DFT results

Compound, Symmetry, System, Method, Remark, Result, observed
CsMgBr3 (caesium magnesium bromide), "P63/mmc, No. 194", -, PBE, -, highest zone-center phonon frequency of the computed cell 336.8 cm-1, -
face-centered cubic aluminium (3 1 1), -, 3.6 Å thick, PBEsol, -, work function Φ 4.48 eV, Al (Fm-3m): work function 4.41 eV
MgSnN2, R3m, "(11-20) surface, 6.7 Å film", PBE, -, ionization energy 4.77 eV, -
Mg2SnS3, "P-3m1, No. 164", "Br_S (next to 3 Mg and 3 Sn), 1 out of 27", LDA, doubtful, net spin magnetisation per cell 0.287 Bohr magnetons; largest local magnetic moment (spin contribution) 0.049 Bohr magnetons, -
InAs (indium monoarsenide), -, "(110) film, thickness ~9 Å, N replacing the outermost As atoms", HSE06@PBE, doubtful: the gap is so narrow that the bands may be crossed or inverted, theoretical bandgap energy 0.02 eV, -
WMoSe4, C2/m, "sheet, 2 layers", PET-OMat-S+D3(BJ) (machine-learned potential), -, cleaving energy 0.57 J/m2, -
Si3Ge2Sn, "P3m1, No. 156", "V_Sn[0], periodic cell with 24 atoms", LDA, -, density of electronic states g(E) within roughly 0.4 eV on either side of the Fermi level 0.268 states/eV per atom, -
RhCu2, I4/mmm, "(001) surface, 10.9 Å film", PW91, doubtful: it includes the strain energy of another functional's geometry, surface energy per unit area 1.56 J/m2, -
ordered In0.8Ga0.2P0.4Sb0.6, "Cm, No. 8", -, r2SCAN, -, alloy formation enthalpy from the Imm2 parent compounds In5P2Sb3 and Ga5P2Sb3 21.55 meV/atom, -
D022 titanium trialuminide, -, "Nb_Ti, 1 out of 9", PBEsol, -, density of electronic states g(E) within roughly 0.4 eV on either side of the Fermi level 0.412 states/eV per atom, -
ScYN2, P4/mmm, "neutral Sc interstitial, 32-atom cell", LDA, -, theoretical widest gap in the density of states around EF 0.442 eV; theoretical HOMO-LUMO gap 0.000 eV, -
CaCl2 (calcium dichloride), "Fm-3m, No. 225", "(1 1 0) surface, 11.7 Å thick", PBE, -, electron affinity χ 1.65 eV, -
PdNiSi2 (1 0 0), "Pmn21, No. 31", 6.8 Å thick, PBE, -, mean nearest-neighbour (NN) spacing 2.302 Å; separation of the film's two opposite outermost atomic planes 5.018 Å; minimum nearest-neighbour distance 2.227 Å, -
ordered MoS1.5Se0.5, "Cm, No. 8", "sheet, 2 ML", PBE+D3(BJ), -, theoretical bandgap energy 1.06 eV, "MoS1.5Se0.5 (alloy, P63/mmc): optical gap 1.79 eV (1 layer, photoluminescence)"
RuIrO4 (0 1 0), "Cmmm, No. 65", 12.6 Å thick, LDA, doubtful: it includes the strain energy of another functional's geometry, surface energy per unit area 1.89 J/m2, -
La2Pt3AuSn2Si2, "C2, No. 5", -, SCAN, doubtful: it includes the strain energy of another functional's geometry, ΔHf -0.97 eV/atom, -
AlBN2, "R3m, No. 160", "Al_B[0], supercell size: 28 atoms, reference: pure elements", PBEsol, -, E_f -1.16 eV, -
γ-TiAl, P4/mmm, "(110) surface, 12.0 Å film", r2SCAN, -, density of electronic states g(E) within roughly 0.2 eV on either side of the Fermi level 0.841 states/eV per atom, -
ordered NbAs0.625P0.375, "P1, No. 1", -, LDA, -, density of electronic states g(E) within roughly 0.4 eV on either side of the Fermi level 0.292 states/eV per atom, -
CuV2O6, P-1, "(100) surface, 3.5 Å film", MACE-MPA-0 (machine-learned potential), -, surface energy per unit area 0.26 J/m2, -
BaS, P63/mmc, "(11-20) surface, 4.4 Å film", r2SCAN, -, electron affinity χ 1.99 eV, "BaS (cubic, Fm-3m): electron affinity 0.84 eV (800 K)"
Ge2N2O, -, "(110) film, about 9 Å thick", HSEsol, -, ionization energy 7.76 eV, -
wurtzite indium monophosphide (10-10), -, 7.3 Å thick, HSE06@PBE, -, theoretical bandgap energy 1.75 eV, "InP (P63mc): band gap 1.42 eV (nanostructure, 300 K, photoluminescence)"
WIrO4, "P21/c, No. 14", -, PBEsol, -, average nearest-neighbor distance around W (CN = 6) 1.966 Å, -
PbGeC2, "P3m1, No. 156", "V_Pb[0] (site 1 of 2), periodic cell with 32 atoms", PBEsol, -, mean radial shift ⟨Δr⟩ of the defect's first neighbours (negative if inward) -0.044 Å; largest host-atom relaxation distance 0.142 Å, -
MoSSe, -, "N_S in a sheet, at an equibiaxial in-plane strain of +1%, 1 of every 12 replaced", PBEsol, -, theoretical widest gap in the density of states around EF 0.905 eV; theoretical HOMO-LUMO gap 0.107 eV, -
TiTaSi4, F222, "(110) surface, 4.1 Å film", LDA, -, density of electronic states g(E) within roughly 0.2 eV on either side of the Fermi level 0.682 states/eV per atom, -
ZnCd3P8, C222, -, PBE+D3, -, cell volume per atom 21.4 Å^3/atom, -
ScZnInO4, "R3m, No. 160", "Sc_In[0], periodic cell with 28 atoms", PBE, -, theoretical widest gap in the density of states around EF 1.971 eV; theoretical HOMO-LUMO gap 1.971 eV, -
B2O3 (diboron trioxide), "R-3c, No. 167", "sheet, 4 ML", rev-vdW-DF2, -, ionization energy 7.33 eV, -
Ta3B4, Immm, "neutral B vacancy (9-fold site), 35-atom cell", r2SCAN, -, density of electronic states g(E) within roughly 0.4 eV on either side of the Fermi level 0.235 states/eV per atom, -
AgBiBa6N2, "P-6m2, No. 187", -, PBEsol, -, cell volume per atom 32.4 Å^3/atom, -